Formula; Symmetry; Case; Theory; Remark; Result; experimental value
WGeSi; #107; -; optB86b-vdW; doubtful: it includes the strain energy of another functional's geometry; formation energy -0.10 eV/atom; -
trigonal Te; P3121; (0001) surface, 15.9 Å film; LDA; doubtful; shortest distance between two atoms 2.768 Å; -
HfN; P63mc; (11-20) surface, 6.9 Å film; PBE; doubtful: it includes the strain energy of another functional's geometry; surface energy 1.15 J/m2; -
ReSTe; #216; (001) facet, 10.2 Å film; RPBE; doubtful: it includes the strain energy of another functional's geometry; surface energy 0.41 J/m2; -
calcium beryllium germanide (CaBe₂Ge₂); #129; -; LDA; -; "lattice constant a 3.943 Å; lattice constant c 9.659 Å; density 4.498 g/cm³; mean distance to the nearest neighbour 2.439 Å; shortest distance between two atoms 2.242 Å"; a = 4.02, c = 9.92 Å (diffraction), density 4.21 g/cm³ (CaBe2Ge2 type, X-ray diffraction)
potassium zinc hydride (K₃ZnH₅); #140; neutral K vacancy (V(K)) (10-fold site), 36-atom cell, from the pure elements; MACE-MPA-0 (machine-learned potential); -; formation energy 1.42 eV; -
tantalum sulfide (TaS₂); -; 2D sheet; PBE; -; "lattice constant a 3.340 Å; height between the outermost atoms 3.127 Å"; -
Ge₅Si; #156; neutral Ge-on-Si antisite (Ge(Si)), 24-atom cell; PBEsol; -; "mean outward shift of the defect site's first shell of neighbours 0.036 Å; largest shift of a host atom 0.043 Å"; -
TaSnS₂Se₂; #6; substitutional Cl on the S site (Cl(S)) (next to 2 Sn and 1 Ta), 1 in 8; PBE+D3(BJ); -; substitution energy -0.77 eV; -
Al₄As₃Sb; #8; (010) facet, 10.4 Å film; HSE06@PBE; -; calculated smallest direct gap 1.592 eV; -
SbCrO₃; #155; -; PBE; -; volume 12.6 Å³/atom; -
zirconium tin selenide (ZrSnSe₄); -; neutral Se-on-Sn antisite (Se(Sn)) in a sheet, 36-atom cell; r2SCAN; -; electron affinity 5.92 eV; -